Computed values

Ca6IrO (space group P-31m); PBEsol; minimum optical phonon frequency ω_min at the Γ point (imaginary modes negative): 60.82 cm⁻¹
Zr3V2C3N2 (space group I4/mmm); PBEsol; minimum optical phonon frequency ω_min at the Γ point (imaginary modes negative): 121.1 cm⁻¹
Sn3HfO8 (space group C222); r2SCAN; bulk modulus B: 174 GPa
MgGa2SnN4 (space group Pmm2); WC; enthalpy of formation: -0.4 eV atom⁻¹
Sn4SiGe3 (space group R3m), +1.5% uniaxial strain along [0001]; GFN1-xTB (tight binding); volume: 28 A^3/atom
Cu4P3S4 (space group P-1), on the lattice of Cu4P3Se4; HSE06; calculated E_g^dir: 2.271 eV
Ta6MoW4Rh (space group Imm2); SevenNet-l3i5 (machine-learned potential); enthalpy of formation: -0.2 eV atom⁻¹
Ga5P3As2 (space group C2); PBEsol; volume: 21 A^3/atom
TiRuPt2Si5 (space group P3m1); MS2 (remark: doubtful: it includes the strain energy of another functional's geometry); enthalpy of formation: -0.4 eV atom⁻¹
Pt3Ag5 (space group R-3m); PET-MAD-S 1.6 (machine-learned potential); bulk modulus B: 136 GPa
SrMoTeO6 (space group P312), on the lattice of SrMnTeO6; HSE06 (remark: doubtful); directionally averaged hole effective mass (harmonic mean): 3.218 m_e
Ba3Ge4 (space group Immm), at 6 GPa; r2SCAN; volume: 27 A^3/atom [experiment: Ba3Ge4 (Cmmm) at ambient pressure: volume 31.12 Å³/atom (diffraction)]
zircon LuVO4; r2SCAN; effective mass of electrons: 1.18 m_e
Hf2TaC2N (space group Imm2); r2SCAN; average DOS within approximately ±0.2 eV of the Fermi level: 0.257 states/eV per atom
CsKIn2O2 (space group Cm); r2SCAN; enthalpy of formation: -1.3 eV atom⁻¹
ScCuAl4Ge2 (space group R-3m), +1.2% shear strain between [0001] and [11-20]; HSE06; average DOS within approximately ±0.2 eV of the Fermi level: 0.152 states/eV per atom; strain energy per atom: 0.497 meV atom⁻¹; shearing stress: 0.739 GPa
ZrTiCo2 (space group Fm-3m); r2SCAN; average DOS within approximately ±0.4 eV of the Fermi level: 0.621 states/eV per atom; spin polarization ratio near the Fermi energy: 55.35 %; highest spin moment of any atom: 1.451 Bohr magnetons
1T-TiSe2 (space group P-3m1), -1.5% uniaxial strain along [1-100]; rev-vdW-DF2; calculated bandgap energy: 0.0 eV [experiment: unstrained TiSe2 (1T, normal state (1x1x1), P-3m1): band gap 0.07 eV (300 K, earlier equilibrium experiments)]
LuSF (space group P4/nmm); PET-OMAD-S+D3(BJ) (machine-learned potential); volume: 15 A^3/atom [experiment: LuSF (R-3m): volume 18.72 Å³/atom (diffraction)]
B2 CoSi, -0.8% uniaxial strain along [001]; SevenNet-l3i5 (machine-learned potential); strain energy per atom: -0.131 meV atom⁻¹; uniaxial tensile stress (negative in compression): 0.453 GPa
C2As2F12N2Te4 (space group P21/c), at 2 GPa; r2SCAN+D3(BJ) (remark: doubtful); directionally averaged hole effective mass (harmonic mean): 2.704 m_e
AgBiSe2 (space group R3m); LDA; calculated E_g^dir: 1.079 eV
GdNi4In (space group F-43m); PBEsol; net magnetization: 1.2 μB/atom [experiment: saturation moment per atom 1.15 μB (powder, 2 K, SQUID magnetometry)]
wurtzite GeC (space group P63mc), -2.25% biaxial strain in the (0001) plane, other dimensions held; PBEsol; strain energy per atom: 20.29 meV atom⁻¹; mean in-plane stress (negative in compression): -12.70 GPa